Relaxed structures from a DFT study of Pb on Nb's site in LiNbO3 (R3c)

They can include metastable forms and reference structures, such as a clean host or a free molecule. Learned potentials proposed many of the starting structures, and made any amorphous part.

A periodic cell (Li16Nb15O48Pb, charge -2, net moment 1 μB), relaxed in HSE06 with forces of up to 0.14 eV/Å left:
80
Lattice="-5.1376 -8.8986 0 -10.2753 0 0 -5.1376 -2.9662 -9.2559" pbc="T T T"
Li -5.141 -2.967 -9.223
Nb -17.948 -10.358 -8.561
Nb -12.882 -10.36 -8.563
Nb -15.41 -5.976 -8.562
Nb -10.273 -5.93 -8.531
O -9.328 -10.45 -7.794
O -14.666 -4.493 -7.798
O -6.83 -2.848 -7.799
O -14.511 -10.576 -7.674
O -17.313 -8.843 -7.672
O -12.218 -8.846 -7.668
O -14.417 -7.282 -7.669
O -9.288 -7.256 -7.664
O -6.782 -6.162 -7.674
O -11.917 -6.133 -7.668
O -9.623 -4.415 -7.664
O -11.826 -2.791 -7.667
Li -15.413 -8.903 -6.946
Li -10.312 -8.907 -6.928
Li -7.678 -4.484 -6.935
Li -12.827 -4.421 -6.93
Nb -12.835 -7.393 -6.216
Nb -7.732 -7.415 -6.216
Nb -10.265 -2.986 -6.216
Pb -5.137 -2.97 -6.192
O -8.697 -8.755 -5.355
O -13.511 -5.888 -5.357
O -16.027 -10.347 -5.334
O -11.074 -10.057 -5.297
O -13.855 -8.708 -5.335
O -16.364 -7.643 -5.327
O -11.226 -7.52 -5.331
O -8.43 -5.957 -5.34
O -6.307 -4.568 -5.302
O -11.177 -4.323 -5.339
O -13.444 -3.175 -5.297
O -8.623 -3.151 -5.348
Li -17.944 -10.369 -4.625
Li -12.872 -10.349 -4.628
Li -15.427 -5.97 -4.624
Li -10.274 -5.933 -4.58
Nb -15.413 -8.896 -3.919
Nb -10.317 -8.946 -3.922
Nb -7.643 -4.455 -3.924
Nb -12.865 -4.387 -3.923
O -9.64 -7.361 -3.061
O -11.831 -5.764 -3.058
O -9.351 -4.672 -3.063
O -4.23 -4.641 -3.052
O -6.775 -9.121 -3.04
O -14.782 -7.373 -3.037
O -7.037 -2.916 -3.046
O -9.27 -1.308 -3.035
O -4.146 -1.346 -3.049
O -11.92 -9.072 -2.948
O -6.734 -5.783 -2.95
O -12.172 -2.941 -2.949
Li -12.829 -7.375 -2.32
Li -7.747 -7.421 -2.324
Li -10.248 -3.001 -2.324
Li -5.135 -2.967 -2.299
Nb -10.278 -5.937 -1.69
Nb -5.145 -5.934 -1.595
Nb -7.708 -1.475 -1.593
Nb -2.567 -1.482 -1.592
O -8.386 -8.851 -0.775
O -11.283 -7.236 -0.758
O -8.646 -6.156 -0.755
O -13.752 -6.115 -0.77
O -10.897 -4.409 -0.759
O -8.696 -2.832 -0.772
O -13.49 -8.873 -0.715
O -6.123 -7.246 -0.722
O -5.769 -4.406 -0.71
O -3.579 -2.794 -0.711
O -11.221 -1.679 -0.715
O -6.073 -1.7 -0.703
Li -10.292 -8.876 -0.019
Li -7.713 -4.47 -0.021
Li -12.817 -4.447 -0.023

A periodic cell (Li16Nb15O48Pb, charge -3), relaxed in HSE06 with forces of up to 0.23 eV/Å left:
80
Lattice="-5.1376 -8.8986 0 -10.2753 0 0 -5.1376 -2.9662 -9.2559" pbc="T T T"
Li -5.147 -2.969 -9.156
Nb -17.937 -10.342 -8.566
Nb -12.885 -10.347 -8.567
Nb -15.403 -5.977 -8.566
Nb -10.267 -5.922 -8.531
O -9.308 -10.402 -7.834
O -14.637 -4.512 -7.843
O -6.857 -2.845 -7.848
O -14.507 -10.555 -7.67
O -17.294 -8.836 -7.673
O -12.211 -8.821 -7.67
O -14.417 -7.282 -7.667
O -9.287 -7.256 -7.672
O -6.789 -6.162 -7.676
O -11.914 -6.112 -7.676
O -9.604 -4.407 -7.673
O -11.805 -2.79 -7.668
Li -15.407 -8.895 -6.952
Li -10.309 -8.929 -6.936
Li -7.65 -4.455 -6.949
Li -12.851 -4.392 -6.944
Nb -12.814 -7.376 -6.212
Nb -7.74 -7.399 -6.213
Nb -10.26 -2.996 -6.214
Pb -5.132 -2.96 -6.104
O -8.693 -8.764 -5.369
O -13.517 -5.87 -5.37
O -8.601 -3.14 -5.365
O -16.004 -10.344 -5.326
O -11.142 -9.909 -5.28
O -13.85 -8.684 -5.326
O -16.369 -7.647 -5.32
O -11.22 -7.434 -5.318
O -8.49 -5.993 -5.323
O -6.384 -4.694 -5.287
O -11.099 -4.353 -5.323
O -13.28 -3.176 -5.285
Li -17.926 -10.341 -4.629
Li -12.893 -10.345 -4.628
Li -15.403 -5.981 -4.626
Li -10.266 -5.926 -4.532
Nb -15.407 -8.887 -3.925
Nb -10.332 -8.932 -3.927
Nb -7.629 -4.466 -3.933
Nb -12.843 -4.361 -3.929
O -9.625 -7.337 -3.059
O -11.816 -5.772 -3.054
O -9.359 -4.665 -3.059
O -4.233 -4.617 -3.079
O -7.013 -2.902 -3.076
O -4.145 -1.354 -3.077
O -6.769 -9.115 -3.044
O -14.779 -7.359 -3.045
O -9.258 -1.297 -3.04
O -11.909 -9.041 -2.898
O -6.745 -5.779 -2.9
O -12.149 -2.942 -2.903
Li -7.768 -7.406 -2.308
Li -12.81 -7.344 -2.304
Li -10.228 -3.017 -2.306
Li -5.13 -2.959 -2.31
Nb -10.272 -5.928 -1.708
Nb -5.138 -5.926 -1.6
Nb -7.702 -1.467 -1.599
Nb -2.562 -1.473 -1.597
O -8.394 -8.833 -0.798
O -11.273 -7.232 -0.761
O -13.728 -6.1 -0.795
O -8.635 -6.146 -0.76
O -10.894 -4.4 -0.764
O -8.688 -2.842 -0.796
O -13.488 -8.882 -0.705
O -6.098 -7.233 -0.714
O -5.753 -4.394 -0.709
O -3.577 -2.781 -0.71
O -11.225 -1.659 -0.708
O -6.067 -1.699 -0.703
Li -10.297 -8.861 -0.023
Li -7.709 -4.472 -0.028
Li -12.8 -4.436 -0.025

A periodic cell (Li16Nb15O48Pb, net moment 1 μB), relaxed in HSE06 with forces of up to 0.19 eV/Å left:
80
Lattice="-5.1376 -8.8986 0 -10.2753 0 0 -5.1376 -2.9662 -9.2559" pbc="T T T"
Nb -17.951 -10.363 -8.562
Nb -12.865 -10.38 -8.551
Nb -15.413 -5.99 -8.57
Nb -10.272 -5.906 -8.552
O -14.638 -4.479 -7.782
O -14.491 -10.591 -7.669
O -9.355 -10.508 -7.711
O -17.336 -8.854 -7.663
O -14.397 -7.282 -7.674
O -9.243 -7.222 -7.687
O -11.892 -6.181 -7.655
O -9.639 -4.404 -7.663
O -6.761 -2.861 -7.734
O -11.84 -2.783 -7.677
O -12.179 -8.904 -7.638
O -6.745 -6.149 -7.649
Li -10.225 -8.801 -7.109
Li -15.422 -8.914 -6.946
Li -12.775 -4.46 -6.937
Li -7.711 -4.481 -6.924
Pb -5.096 -3.057 -6.353
Nb -12.856 -7.429 -6.226
Nb -7.735 -7.419 -6.217
Nb -10.276 -2.967 -6.216
O -8.758 -8.751 -5.375
O -13.875 -8.724 -5.35
O -11.242 -4.301 -5.357
O -16.049 -10.344 -5.341
O -11.212 -7.685 -5.335
O -16.374 -7.64 -5.331
O -13.473 -5.923 -5.348
O -8.388 -5.931 -5.337
O -6.226 -4.446 -5.323
O -13.596 -3.178 -5.315
O -8.653 -3.174 -5.337
O -11.156 -10.281 -5.223
Li -17.99 -10.379 -4.657
Li -10.286 -5.899 -4.622
Li -5.147 -5.95 -4.628
Li -7.88 -1.478 -4.59
Nb -15.435 -8.88 -3.915
Nb -10.26 -8.829 -3.857
Nb -12.854 -4.403 -3.918
Nb -7.652 -4.437 -3.926
O -11.809 -5.756 -3.057
O -7.046 -2.895 -3.057
O -4.163 -1.321 -3.067
O -11.885 -9.054 -2.969
O -6.789 -9.115 -3.036
O -14.791 -7.37 -3.037
O -9.576 -7.346 -3.004
O -6.721 -5.76 -2.985
O -9.329 -4.66 -3.036
O -4.201 -4.664 -3.036
O -12.186 -2.93 -2.99
O -9.267 -1.288 -3.04
Li -10.248 -2.963 -2.354
Li -12.839 -7.37 -2.325
Li -7.681 -7.399 -2.282
Li -5.128 -2.963 -2.316
Nb -10.27 -5.891 -1.63
Nb -5.143 -5.923 -1.598
Nb -7.708 -1.469 -1.602
Nb -2.561 -1.48 -1.601
O -8.702 -2.81 -0.765
O -13.478 -8.853 -0.725
O -8.36 -8.848 -0.749
O -11.278 -7.21 -0.736
O -6.142 -7.241 -0.728
O -13.775 -6.131 -0.728
O -8.649 -6.133 -0.702
O -10.922 -4.386 -0.733
O -5.769 -4.403 -0.718
O -3.583 -2.785 -0.733
O -11.22 -1.689 -0.712
O -6.077 -1.693 -0.701
Li -15.413 -8.893 -0.072
Li -10.281 -8.873 -0.021
Li -7.69 -4.446 -0.028
Li -2.586 -4.438 -0.016

A periodic cell (Li16Nb15O48Pb, charge +3), relaxed in DD-RSH-CAM with forces of up to 0.25 eV/Å left:
80
Lattice="-5.1376 -8.8986 0 -10.2753 0 0 -5.1376 -2.9662 -9.2559" pbc="T T T"
Li -12.758 -7.47 -9.167
Li -10.268 -3.009 -9.232
O -13.814 -4.566 -8.866
Nb -15.662 -6.238 -8.751
Nb -17.922 -10.359 -8.467
Nb -12.868 -10.372 -8.541
Nb -10.242 -5.932 -8.53
O -9.313 -10.617 -7.655
O -12.255 -8.871 -7.656
O -9.224 -7.257 -7.674
O -14.443 -7.093 -7.676
O -11.795 -2.795 -7.655
O -6.668 -2.827 -7.724
O -14.448 -10.639 -7.631
O -17.335 -8.879 -7.604
O -11.852 -6.209 -7.649
O -6.797 -6.145 -7.577
O -9.634 -4.435 -7.649
Li -10.306 -8.84 -7.115
Li -7.679 -4.402 -6.967
Li -15.355 -8.933 -6.868
Li -12.59 -4.452 -6.821
Nb -12.827 -7.37 -6.206
Nb -7.705 -7.398 -6.219
Nb -10.238 -2.988 -6.21
Pb -5.191 -2.867 -6.144
O -13.898 -8.672 -5.387
O -15.977 -10.37 -5.317
O -8.739 -8.758 -5.336
O -16.415 -7.677 -5.31
O -11.243 -7.575 -5.298
O -8.399 -5.956 -5.26
O -13.462 -5.87 -5.349
O -6.21 -4.435 -5.308
O -11.235 -4.28 -5.34
O -13.618 -3.222 -5.336
O -8.62 -3.221 -5.32
O -11.117 -10.154 -5.179
Li -13.002 -10.348 -4.941
Li -15.388 -5.947 -4.671
Li -10.379 -5.921 -4.667
Li -12.736 -1.55 -4.651
Nb -10.172 -8.955 -4.035
Nb -7.711 -4.588 -3.962
Nb -15.385 -8.917 -3.906
Nb -12.861 -4.409 -3.915
O -9.181 -1.312 -3.056
O -6.713 -9.182 -2.997
O -14.784 -7.401 -3.039
O -9.618 -7.382 -3.008
O -6.699 -5.789 -2.993
O -11.771 -5.725 -3.047
O -4.151 -4.723 -2.983
O -7.012 -2.973 -2.978
O -12.207 -2.927 -3.005
O -4.14 -1.297 -3.025
O -11.889 -8.987 -2.893
O -9.282 -4.649 -2.945
Li -10.272 -2.958 -2.703
Li -12.861 -7.217 -2.472
Li -7.637 -7.489 -2.298
Li -5 -3.089 -2.245
Nb -7.423 -1.5 -1.953
Nb -10.248 -6.138 -1.713
Nb -5.157 -5.986 -1.605
Nb -2.556 -1.497 -1.584
O -8.316 -8.892 -0.724
O -11.332 -7.291 -0.731
O -6.204 -7.244 -0.736
O -13.799 -6.378 -0.723
O -8.707 -6.179 -0.67
O -11.029 -4.532 -0.67
O -5.678 -4.469 -0.696
O -3.569 -2.803 -0.733
O -6.06 -1.747 -0.731
O -11.212 -1.748 -0.624
O -8.66 -2.676 -0.53
O -8.561 -0.46 -0.415
Li -5.335 -8.822 -0.076
Li -2.808 -4.578 -0.146

A periodic cell (Li16Nb15O48Pb, charge +2, net moment 1 μB), relaxed in DD-RSH-CAM with forces of up to 0.31 eV/Å left:
80
Lattice="-5.1376 -8.8986 0 -10.2753 0 0 -5.1376 -2.9662 -9.2559" pbc="T T T"
Li -7.712 -7.387 -9.22
Li -12.807 -7.34 -9.237
Nb -17.605 -10.312 -8.757
Nb -12.913 -10.308 -8.556
Nb -10.263 -5.976 -8.546
Nb -15.444 -5.932 -8.532
O -6.877 -2.897 -7.82
O -17.289 -8.861 -7.682
O -11.915 -6.195 -7.684
O -6.787 -6.161 -7.668
O -14.832 -4.371 -7.653
O -9.7 -4.447 -7.651
O -11.737 -2.784 -7.74
O -14.48 -10.579 -7.647
O -12.249 -8.872 -7.61
O -9.263 -7.253 -7.647
O -14.418 -7.184 -7.632
O -9.007 -10.609 -7.352
Li -12.774 -4.477 -7.196
Li -7.911 -4.593 -7.007
Li -15.388 -8.857 -6.87
Li -10.384 -8.757 -6.763
Pb -5.57 -3.065 -6.266
O -13.744 -2.255 -6.254
Nb -12.86 -7.354 -6.214
Nb -7.718 -7.421 -6.201
Nb -10.281 -2.964 -6.213
O -13.458 -5.776 -5.354
O -8.65 -3.245 -5.372
O -15.981 -10.331 -5.329
O -11.054 -10.216 -5.324
O -8.746 -8.692 -5.331
O -13.872 -8.63 -5.324
O -16.38 -7.666 -5.314
O -11.259 -7.587 -5.321
O -8.38 -5.942 -5.329
O -11.401 -4.183 -5.335
O -6.203 -4.602 -5.174
Li -10.203 -6.001 -4.709
Li -12.894 -10.328 -4.58
Li -7.581 -10.184 -4.558
Li -15.349 -6.012 -4.582
Nb -15.399 -8.89 -3.905
Nb -10.297 -8.926 -3.888
Nb -7.648 -4.506 -3.872
Nb -12.757 -4.601 -3.807
O -9.413 -4.692 -3.053
O -4.172 -4.685 -3.056
O -12.282 -2.953 -3.102
O -4.14 -1.335 -3.064
O -6.755 -9.158 -3.046
O -11.906 -9.124 -2.973
O -14.802 -7.361 -3.013
O -9.651 -7.391 -3.035
O -7.125 -2.974 -3.01
O -9.246 -1.265 -3.013
O -11.853 -5.861 -2.914
O -6.762 -5.786 -2.886
Li -12.889 -7.507 -2.403
Li -7.71 -7.511 -2.368
Li -5.137 -3.014 -2.289
Li -10.288 -2.879 -2.342
Nb -10.129 -5.835 -1.679
Nb -7.703 -1.473 -1.564
Nb -2.601 -1.5 -1.613
Nb -5.12 -5.983 -1.547
O -8.327 -8.86 -0.786
O -11.239 -1.773 -0.766
O -11.106 -7.286 -0.745
O -13.746 -6.221 -0.651
O -8.577 -6.128 -0.72
O -10.865 -4.463 -0.693
O -5.717 -4.439 -0.709
O -3.591 -2.785 -0.707
O -8.734 -2.748 -0.687
O -6.087 -1.754 -0.712
O -13.433 -8.856 -0.649
O -6.074 -7.253 -0.636
Li -10.324 -0.106 -0.174
Li -5.043 -0.136 -0.015

A periodic cell (Li16Nb15O48Pb, charge +1), relaxed in DD-RSH-CAM with forces of up to 0.10 eV/Å left:
80
Lattice="-5.1376 -8.8986 0 -10.2753 0 0 -5.1376 -2.9662 -9.2559" pbc="T T T"
Nb -17.935 -10.358 -8.558
Nb -12.864 -10.361 -8.555
Nb -10.24 -5.93 -8.569
Nb -15.379 -5.925 -8.519
O -14.506 -10.631 -7.688
O -9.321 -10.566 -7.688
O -17.339 -8.86 -7.659
O -12.261 -8.875 -7.655
O -9.236 -7.222 -7.704
O -11.883 -6.204 -7.684
O -6.734 -6.159 -7.676
O -11.866 -2.786 -7.659
O -6.8 -2.848 -7.743
O -14.396 -7.238 -7.616
O -14.688 -4.453 -7.602
O -9.7 -4.43 -7.63
Li -10.277 -8.889 -7.08
Li -12.712 -4.518 -7.129
Li -15.43 -8.919 -6.962
Li -7.736 -4.474 -6.924
Pb -5.217 -2.904 -6.275
Nb -7.704 -7.386 -6.238
Nb -12.914 -7.331 -6.247
Nb -10.283 -2.932 -6.247
O -15.99 -10.282 -5.391
O -11.117 -10.11 -5.419
O -8.747 -8.677 -5.401
O -8.365 -5.899 -5.37
O -13.472 -5.803 -5.377
O -13.849 -8.636 -5.313
O -16.395 -7.642 -5.308
O -11.235 -7.51 -5.294
O -6.225 -4.388 -5.284
O -11.459 -4.132 -5.345
O -8.72 -3.21 -5.326
Li -17.833 -10.066 -4.744
Li -10.232 -5.837 -4.653
Li -5.149 -5.906 -4.619
O -3.673 -2.568 -4.603
Li -7.755 -1.496 -4.641
Nb -10.42 -8.811 -4.12
Nb -15.38 -8.896 -3.912
Nb -7.655 -4.487 -3.915
Nb -12.778 -4.455 -3.803
O -4.141 -1.732 -3.534
O -6.782 -9.223 -3.08
O -9.359 -4.77 -3.069
O -11.849 -9.162 -3
O -9.656 -7.494 -3.013
O -14.809 -7.402 -3.002
O -11.841 -5.792 -3.002
O -6.713 -5.78 -2.984
O -4.174 -4.727 -3.024
O -7.127 -2.966 -3.011
O -9.244 -1.291 -3.042
O -12.091 -3.044 -2.84
Li -7.732 -7.49 -2.361
Li -12.831 -7.445 -2.258
Li -10.151 -3.061 -2.339
Li -5.166 -3.074 -2.327
Nb -10.228 -5.954 -1.615
Nb -5.137 -5.955 -1.587
Nb -7.689 -1.483 -1.593
Nb -2.441 -1.516 -1.572
O -8.337 -8.907 -0.826
O -3.578 -2.754 -0.751
O -13.446 -8.87 -0.729
O -11.286 -7.228 -0.721
O -6.139 -7.241 -0.695
O -13.785 -6.175 -0.708
O -8.622 -6.193 -0.725
O -10.813 -4.441 -0.694
O -5.74 -4.417 -0.735
O -8.713 -2.775 -0.705
O -6.066 -1.72 -0.726
O -11.174 -1.665 -0.635
Li -10.257 -8.898 -0.084
Li -15.373 -8.836 -0.015
Li -12.81 -4.461 -0.032
Li -7.656 -4.448 -0.045

A periodic cell (Li16Nb15O48Pb, charge -1), relaxed in DD-RSH-CAM with forces of up to 0.14 eV/Å left:
80
Lattice="-5.1376 -8.8986 0 -10.2753 0 0 -5.1376 -2.9662 -9.2559" pbc="T T T"
Nb -17.952 -10.366 -8.559
Nb -12.872 -10.361 -8.56
Nb -15.415 -5.967 -8.559
Nb -10.273 -5.93 -8.533
O -14.483 -10.601 -7.674
O -9.327 -10.53 -7.725
O -17.348 -8.854 -7.671
O -12.239 -8.862 -7.67
O -14.41 -7.245 -7.668
O -9.274 -7.229 -7.658
O -11.9 -6.158 -7.662
O -6.759 -6.17 -7.675
O -14.733 -4.453 -7.73
O -9.653 -4.417 -7.658
O -11.83 -2.765 -7.67
O -6.766 -2.809 -7.728
Li -15.413 -8.902 -6.957
Li -10.303 -8.904 -6.931
Li -7.683 -4.481 -6.938
Li -12.825 -4.435 -6.932
Pb -5.136 -2.968 -6.27
Nb -12.841 -7.398 -6.215
Nb -7.725 -7.419 -6.215
Nb -10.264 -2.977 -6.214
O -13.48 -5.898 -5.351
O -16.016 -10.347 -5.344
O -10.988 -10.179 -5.309
O -13.859 -8.697 -5.343
O -8.704 -8.724 -5.347
O -16.371 -7.651 -5.336
O -11.237 -7.587 -5.334
O -8.366 -5.934 -5.345
O -6.245 -4.43 -5.313
O -11.229 -4.278 -5.343
O -13.592 -3.188 -5.308
O -8.647 -3.171 -5.339
Li -17.965 -10.384 -4.645
Li -12.849 -10.359 -4.65
Li -10.275 -5.932 -4.613
Li -5.157 -5.945 -4.644
Nb -15.413 -8.897 -3.919
Nb -10.305 -8.944 -3.923
Nb -12.87 -4.399 -3.924
Nb -7.651 -4.447 -3.924
O -9.324 -4.688 -3.055
O -11.907 -9.106 -2.984
O -6.76 -9.139 -3.039
O -14.805 -7.379 -3.035
O -9.666 -7.382 -3.049
O -6.714 -5.757 -2.984
O -11.831 -5.731 -3.049
O -4.202 -4.668 -3.032
O -12.207 -2.939 -2.981
O -7.075 -2.93 -3.024
O -9.264 -1.286 -3.033
O -4.139 -1.309 -3.03
Li -12.835 -7.388 -2.336
Li -7.733 -7.421 -2.339
Li -10.256 -2.989 -2.34
Li -5.136 -2.968 -2.307
Nb -10.277 -5.934 -1.669
Nb -5.145 -5.934 -1.597
Nb -7.708 -1.475 -1.595
Nb -2.567 -1.482 -1.596
O -13.464 -8.869 -0.714
O -8.34 -8.86 -0.745
O -11.292 -7.212 -0.745
O -6.14 -7.226 -0.72
O -8.661 -6.172 -0.74
O -13.783 -6.148 -0.741
O -10.872 -4.413 -0.744
O -5.749 -4.413 -0.711
O -8.712 -2.788 -0.744
O -3.584 -2.773 -0.712
O -11.231 -1.704 -0.713
O -6.09 -1.713 -0.703
Li -15.412 -8.897 -0.018
Li -10.283 -8.883 -0.027
Li -7.711 -4.458 -0.03
Li -12.829 -4.449 -0.03

A periodic cell (Li16Nb15O48Pb, charge -2, net moment 1 μB), relaxed in DD-RSH-CAM with forces of up to 0.17 eV/Å left:
80
Lattice="-5.1376 -8.8986 0 -10.2753 0 0 -5.1376 -2.9662 -9.2559" pbc="T T T"
Li -5.141 -2.967 -9.232
Nb -17.946 -10.356 -8.564
Nb -12.885 -10.359 -8.565
Nb -15.409 -5.979 -8.564
Nb -10.274 -5.93 -8.529
O -9.314 -10.463 -7.798
O -14.684 -4.499 -7.803
O -6.827 -2.83 -7.805
O -14.5 -10.589 -7.673
O -12.238 -8.853 -7.664
O -17.33 -8.846 -7.672
O -14.411 -7.265 -7.669
O -9.282 -7.237 -7.661
O -6.767 -6.176 -7.67
O -11.904 -6.147 -7.665
O -9.642 -4.419 -7.661
O -11.822 -2.771 -7.663
Li -15.413 -8.903 -6.954
Li -10.313 -8.911 -6.932
Li -7.675 -4.483 -6.939
Li -12.83 -4.419 -6.934
Nb -12.834 -7.392 -6.214
Nb -7.733 -7.415 -6.215
Nb -10.264 -2.986 -6.214
Pb -5.137 -2.97 -6.198
O -8.702 -8.738 -5.353
O -13.493 -5.892 -5.355
O -16.008 -10.351 -5.332
O -11.053 -10.061 -5.286
O -13.86 -8.69 -5.333
O -16.377 -7.657 -5.325
O -11.24 -7.532 -5.328
O -8.412 -5.964 -5.336
O -6.313 -4.547 -5.292
O -11.18 -4.304 -5.335
O -13.459 -3.191 -5.287
O -8.635 -3.164 -5.346
Li -17.944 -10.373 -4.634
Li -12.869 -10.348 -4.637
Li -15.43 -5.967 -4.632
Li -10.274 -5.933 -4.588
Nb -15.413 -8.896 -3.919
Nb -10.317 -8.946 -3.919
Nb -7.643 -4.455 -3.921
Nb -12.866 -4.387 -3.921
O -9.66 -7.363 -3.059
O -11.822 -5.747 -3.056
O -9.34 -4.688 -3.061
O -6.762 -9.138 -3.039
O -14.803 -7.377 -3.037
O -4.216 -4.655 -3.047
O -7.057 -2.921 -3.041
O -9.262 -1.288 -3.034
O -4.14 -1.327 -3.045
O -11.905 -9.088 -2.943
O -6.728 -5.763 -2.945
O -12.193 -2.946 -2.944
Li -12.828 -7.376 -2.329
Li -7.748 -7.419 -2.332
Li -10.25 -3.002 -2.333
Li -5.135 -2.967 -2.304
Nb -10.278 -5.937 -1.691
Nb -5.144 -5.934 -1.594
Nb -7.708 -1.476 -1.593
Nb -2.568 -1.482 -1.592
O -8.367 -8.853 -0.776
O -11.289 -7.217 -0.758
O -8.659 -6.17 -0.755
O -13.763 -6.13 -0.772
O -10.878 -4.413 -0.759
O -8.703 -2.816 -0.774
O -13.468 -8.879 -0.713
O -6.13 -7.224 -0.72
O -5.747 -4.41 -0.706
O -3.587 -2.773 -0.707
O -11.236 -1.696 -0.713
O -6.087 -1.716 -0.7
Li -10.293 -8.876 -0.026
Li -7.712 -4.471 -0.029
Li -12.817 -4.446 -0.029

A periodic cell (Li16Nb15O48Pb, charge -3), relaxed in DD-RSH-CAM with forces of up to 0.27 eV/Å left:
80
Lattice="-5.1376 -8.8986 0 -10.2753 0 0 -5.1376 -2.9662 -9.2559" pbc="T T T"
Li -5.147 -2.968 -9.162
Nb -17.929 -10.336 -8.568
Nb -12.894 -10.343 -8.567
Nb -15.4 -5.986 -8.57
Nb -10.268 -5.923 -8.534
O -14.651 -4.518 -7.851
O -6.856 -2.831 -7.856
O -9.295 -10.413 -7.844
O -14.5 -10.567 -7.671
O -17.308 -8.836 -7.674
O -12.227 -8.83 -7.663
O -14.41 -7.268 -7.668
O -9.276 -7.232 -7.668
O -6.772 -6.171 -7.667
O -11.9 -6.133 -7.671
O -9.63 -4.409 -7.669
O -11.805 -2.771 -7.66
Li -15.407 -8.894 -6.959
Li -7.648 -4.453 -6.952
Li -10.307 -8.932 -6.941
Li -12.854 -4.39 -6.946
Nb -12.818 -7.376 -6.21
Nb -7.739 -7.405 -6.21
Nb -10.256 -2.991 -6.209
Pb -5.132 -2.958 -6.132
O -8.699 -8.753 -5.37
O -13.504 -5.869 -5.37
O -8.606 -3.151 -5.366
O -15.987 -10.347 -5.323
O -11.121 -9.924 -5.269
O -13.856 -8.667 -5.324
O -16.38 -7.66 -5.317
O -11.236 -7.445 -5.313
O -8.471 -6.001 -5.319
O -6.383 -4.668 -5.272
O -11.102 -4.332 -5.319
O -13.304 -3.187 -5.27
Li -17.925 -10.348 -4.637
Li -12.887 -10.34 -4.638
Li -15.41 -5.979 -4.634
Li -10.265 -5.925 -4.547
Nb -15.406 -8.888 -3.927
Nb -10.328 -8.937 -3.921
Nb -7.632 -4.46 -3.922
Nb -12.847 -4.364 -3.918
O -9.642 -7.338 -3.06
O -11.807 -5.76 -3.056
O -9.354 -4.679 -3.06
O -4.224 -4.629 -3.075
O -7.028 -2.905 -3.072
O -4.139 -1.338 -3.071
O -6.757 -9.137 -3.046
O -14.804 -7.359 -3.046
O -9.245 -1.275 -3.042
O -11.891 -9.057 -2.891
O -6.74 -5.756 -2.893
O -12.171 -2.951 -2.896
Li -7.771 -7.4 -2.316
Li -12.804 -7.345 -2.313
Li -10.232 -3.021 -2.314
Li -5.13 -2.958 -2.308
Nb -10.271 -5.925 -1.716
Nb -5.136 -5.928 -1.593
Nb -7.704 -1.468 -1.594
Nb -2.56 -1.472 -1.592
O -8.377 -8.83 -0.806
O -11.279 -7.215 -0.761
O -8.646 -6.16 -0.76
O -13.733 -6.115 -0.803
O -10.877 -4.402 -0.763
O -8.699 -2.829 -0.804
O -13.463 -8.887 -0.701
O -6.107 -7.211 -0.709
O -5.73 -4.398 -0.705
O -3.586 -2.758 -0.705
O -11.241 -1.676 -0.703
O -6.082 -1.717 -0.699
Li -10.298 -8.861 -0.028
Li -7.708 -4.473 -0.033
Li -12.8 -4.434 -0.03

A periodic cell (Li16Nb15O48Pb, net moment 1 μB), relaxed in DD-RSH-CAM with forces of up to 0.23 eV/Å left:
80
Lattice="-5.1376 -8.8986 0 -10.2753 0 0 -5.1376 -2.9662 -9.2559" pbc="T T T"
Nb -17.95 -10.367 -8.561
Nb -12.866 -10.378 -8.555
Nb -15.411 -5.989 -8.562
Nb -10.273 -5.905 -8.551
O -14.658 -4.477 -7.774
O -14.474 -10.607 -7.666
O -9.342 -10.526 -7.705
O -17.358 -8.859 -7.662
O -14.39 -7.266 -7.675
O -9.236 -7.206 -7.687
O -11.876 -6.199 -7.652
O -9.662 -4.407 -7.66
O -11.833 -2.764 -7.672
O -6.752 -2.84 -7.733
O -12.197 -8.909 -7.635
O -6.731 -6.165 -7.644
Li -10.222 -8.798 -7.129
Li -15.422 -8.915 -6.951
Li -12.771 -4.463 -6.942
Li -7.71 -4.478 -6.928
Pb -5.097 -3.059 -6.37
Nb -12.855 -7.425 -6.224
Nb -7.737 -7.418 -6.215
Nb -10.277 -2.969 -6.216
O -13.878 -8.709 -5.35
O -8.769 -8.732 -5.374
O -11.251 -4.28 -5.356
O -16.028 -10.349 -5.34
O -16.389 -7.658 -5.329
O -11.226 -7.702 -5.331
O -13.452 -5.925 -5.347
O -8.37 -5.933 -5.336
O -6.229 -4.415 -5.317
O -13.628 -3.196 -5.309
O -8.663 -3.187 -5.335
O -11.132 -10.318 -5.215
Li -17.996 -10.387 -4.669
Li -10.285 -5.885 -4.628
Li -5.154 -5.946 -4.637
Li -7.876 -1.481 -4.599
Nb -15.435 -8.879 -3.915
Nb -10.26 -8.824 -3.852
Nb -12.858 -4.405 -3.919
Nb -7.65 -4.435 -3.921
O -11.798 -5.734 -3.056
O -7.068 -2.897 -3.05
O -4.155 -1.299 -3.067
O -11.868 -9.07 -2.96
O -6.775 -9.133 -3.035
O -14.813 -7.371 -3.038
O -9.598 -7.348 -3.002
O -6.711 -5.738 -2.983
O -9.316 -4.674 -3.034
O -4.189 -4.682 -3.032
O -12.21 -2.934 -2.99
O -9.252 -1.27 -3.047
Li -10.248 -2.96 -2.364
Li -12.835 -7.369 -2.33
Li -7.681 -7.395 -2.289
Li -5.127 -2.96 -2.318
Nb -10.267 -5.892 -1.635
Nb -5.143 -5.926 -1.595
Nb -7.712 -1.468 -1.591
Nb -2.559 -1.477 -1.597
O -8.713 -2.793 -0.766
O -13.46 -8.856 -0.721
O -8.337 -8.849 -0.748
O -11.285 -7.187 -0.732
O -6.152 -7.222 -0.728
O -13.787 -6.151 -0.727
O -8.663 -6.148 -0.7
O -10.898 -4.385 -0.726
O -5.747 -4.409 -0.714
O -3.592 -2.764 -0.731
O -11.235 -1.706 -0.711
O -6.092 -1.711 -0.699
Li -15.414 -8.894 -0.09
Li -10.28 -8.873 -0.026
Li -7.688 -4.445 -0.037
Li -2.59 -4.439 -0.022
